{"compound": "EuOH", "space_group": "R-3m", "system": "-4.5% biaxial strain in the (0001) plane", "method": "PBEsol", "magnetic moment [Bohr magnetons per atom]": 2.0}
{"compound": "Au1 Pd1 Ru1 V1", "space_group": "Pmmm", "method": "r2SCAN", "remark": "doubtful", "magnetic moment [Bohr magnetons per atom]": 0.1}
{"compound": "L10 FePt", "space_group": "P4/mmm", "method": "PBEsol+SOC", "magnetic moment [Bohr magnetons per atom]": 1.6, "experimental value": "net moment = 1.7 μB/atom"}
{"compound": "Mg1 Mn2 Se2 Te1", "space_group": "Imm2", "method": "PBEsol+SOC", "remark": "not the ground state", "magnetic moment [Bohr magnetons per atom]": 1.7}
{"compound": "Co4 Cu3 Ge2", "space_group": "P-3m1", "method": "r2SCAN+rVV10", "magnetic moment [Bohr magnetons per atom]": 0.5}
{"compound": "Cr1 Fe4 Pd1", "space_group": "F-43m", "method": "mBEEF", "magnetic moment [Bohr magnetons per atom]": 2.6}
{"compound": "CrCoGe", "space_group": "P63/mmc", "method": "WC", "magnetic moment [Bohr magnetons per atom]": 0.9}
{"compound": "Al1 Fe1 Mn2", "space_group": "P4/mmm", "system": "keeping the Mn2FeGa lattice", "method": "HISS", "remark": "doubtful: it relaxed to a cell whose proportions differ from the given one's by over 8%", "magnetic moment [Bohr magnetons per atom]": 2.8}
{"compound": "Co3AlNi2", "space_group": "P3m1", "method": "PBEsol", "magnetic moment [Bohr magnetons per atom]": 0.8}
{"compound": "Ag2 Co1 In1 Pd1", "space_group": "P3m1", "system": "biaxial ε∥ = +0.8%, (0001) plane", "method": "LDA (VWN)", "magnetic moment [Bohr magnetons per atom]": 0.4}
{"compound": "gadolinium tantalate", "space_group": "P2/c", "method": "TASK", "magnetic moment [Bohr magnetons per atom]": 1.2, "experimental value": "GdTaO4 (C2/c): saturation moment per atom = 1.147 μB (powder, saturating magnetisation at 2 K and 9 T)"}
{"compound": "ZnMnF6", "space_group": "R-3", "system": "on the lattice of ZnIrF6", "method": "r2SCAN", "magnetic moment [Bohr magnetons per atom]": 0.4, "experimental value": "unstrained ZnMnF6 (LiSbF6 type, R-3): saturation moment per atom = 0.359 μB (4.2 K, magnetization vs 1/H)"}
{"compound": "manganese hexafluorotitanate", "space_group": "Fm-3m", "system": "uniaxially strained by +2% along [111], zero transverse strain", "method": "LAK", "magnetic moment [Bohr magnetons per atom]": 0.6}
{"compound": "Al1 Cu2 Ni1", "space_group": "P4/mmm", "system": "keeping the TiCu2Al lattice", "method": "r2SCAN", "magnetic moment [Bohr magnetons per atom]": 0.0}
{"compound": "PrAgO", "space_group": "P4/nmm", "method": "PBEsol+SOC", "magnetic moment [Bohr magnetons per atom]": 0.7}
{"compound": "Cu1 Gd3 O6", "space_group": "P-1", "method": "PBEsol", "magnetic moment [Bohr magnetons per atom]": 2.1}
{"compound": "WVMo2S8", "space_group": "P-6m2", "method": "r2SCAN+D3(BJ)", "magnetic moment [Bohr magnetons per atom]": 0.1}
{"compound": "Cr2 Ni1", "space_group": "Fd-3m", "system": "keeping the Cr2Ir lattice", "method": "optPBE-vdW", "magnetic moment [Bohr magnetons per atom]": 0.0}
{"compound": "As1 Ba1 Mn1", "space_group": "P4/nmm", "method": "rVV10", "magnetic moment [Bohr magnetons per atom]": 0.6}
{"compound": "CuV2O6", "space_group": "P-1", "system": "+1% uniaxial strain along [001]", "method": "HSE06", "magnetic moment [Bohr magnetons per atom]": 0.1}
{"compound": "Co3Zn", "space_group": "P-6m2", "method": "PBEsol", "magnetic moment [Bohr magnetons per atom]": 1.0}
{"compound": "K3 La1 S6 Tb2", "space_group": "C2/m", "method": "PBEsol", "magnetic moment [Bohr magnetons per atom]": 1.0}
{"compound": "Cr1 Mo4 N4 Ta2 W1", "space_group": "I4mm", "method": "LDA", "magnetic moment [Bohr magnetons per atom]": 0.2}
{"compound": "Co1 Hf1 Mo1 Zr1", "space_group": "P4mm", "method": "PBEsol", "magnetic moment [Bohr magnetons per atom]": 0.1}
{"compound": "ferrous pyrophosphate", "space_group": "C2/m", "method": "PBEsol", "magnetic moment [Bohr magnetons per atom]": 0.7}
{"compound": "copper chromium diselenide", "space_group": "R3m", "system": "at 10 GPa", "method": "LDA", "magnetic moment [Bohr magnetons per atom]": 0.7}
{"compound": "BaMn2NAs", "space_group": "I4mm", "method": "LDA", "magnetic moment [Bohr magnetons per atom]": 0.5}
{"compound": "Cu1 Pd1 Ti1 Y1", "space_group": "F-43m", "method": "HSE06", "magnetic moment [Bohr magnetons per atom]": 0.5}
{"compound": "Mn3Ge", "space_group": "I4/mmm", "method": "r2SCAN", "remark": "not the ground state; doubtful: it relaxed to a cell whose proportions differ from the given one's by over 8%", "magnetic moment [Bohr magnetons per atom]": 2.5, "experimental value": "saturation moment per atom = 0.23 μB (D0_22, 298 K, composition Mn3.4Ge)"}
{"compound": "Pt1 V2 Zn5", "space_group": "C222", "method": "PBEsol", "magnetic moment [Bohr magnetons per atom]": 0.3}
{"compound": "KScMnCl6", "space_group": "P312", "method": "PBEsol", "magnetic moment [Bohr magnetons per atom]": 0.6}
{"compound": "Br2 Cu1 F2 K2", "space_group": "C2/m", "method": "PBEsol+SOC", "magnetic moment [Bohr magnetons per atom]": 0.1}